First-principles data

formula & space group & system & theory & remark & result & measured \\
\hline
tetragonal CsPb$_2$Br$_5$ & I4/mcm & - & PET-OMAD-S (machine-learned potential) & - & volume 33.4 Å³ per atom & - \\
rutile GeO2 & P42/mnm & - & rigid-ion Morse (force field) & - & volume 9.4 Å³ per atom & volume = 9.20 Å³/atom (diffraction) \\
PZT 50/50 & P4/mmm & pressure: 4.5 GPa & WC & - & calculated band gap 1.64 eV & - \\
NbTi$_2$MoN$_4$ (niobium titanium molybdenum nitride) & P4/mmm & pressure: 8 GPa & PBEsol & - & volume 9.6 Å³ per atom & - \\
SnSi4Ge5 & R3m & +2% biaxial strain in the (0001) plane, other dimensions held & AM05 & - & density of states within about 0.2 eV of the Fermi level 0.030 states/eV per atom & - \\
Li$_2$BiAsF$_{12}$ & P$\bar{1}$ & - & RPBE & - & calculated band gap 2.12 eV & - \\
TaNbO4 & Cmmm & - & r²SCAN & - & density of states within about 0.2 eV of the Fermi level 0.436 states/eV per atom & - \\
β-copper pyrophosphate & - & pressure: 3 GPa & PBEsol & - & calculated band gap 0.00 eV & - \\
AlBNAs & P$\bar{6}$m2 & pressure: 3 GPa & HSE06 & - & calculated band gap 0.00 eV & - \\
intermetallic Hf$_6$Co$_7$Zn$_{16}$ & Fm$\bar{3}$m & - & PBE & - & magnetic moment 0.09 μB per atom & - \\
GeSb$_2$Se$_2$Te$_2$ & R3m & - & PW91 & - & volume 28.9 Å³ per atom & - \\
4H-gallium selenide & - & (0001) biaxial strain, ε = +1.5% & PBE0@PBE & - & calculated smallest direct gap 1.748 eV & GaSe (P63mc): band gap = 3.5 eV (film, 1 layer, 77 K, scanning tunnelling spectroscopy) \\
tin disulfide & - & 2D slab, biaxially strained in plane by +1.5% & PBEsol & without LO-TO splitting & highest zone-center phonon 347 cm⁻¹ & - \\
HfZrSe$_4$ (hafnium zirconium selenide) & I$\bar{4}$m2 & - & PBEsol & - & volume 25.3 Å³ per atom & - \\
orthorhombic tridymite (silica) & C222$_1$ & (001) biaxial strain, ε = +1.5% & MACE-MPA-0 (machine-learned potential) & - & energy relative to the unstrained cell 1.438 meV/atom; mean in-plane stress, positive in tension 0.970 GPa & - \\
intermetallic AgCo$_3$ & Pmmm & - & EAM (force field) & - & volume 12.9 Å³ per atom & - \\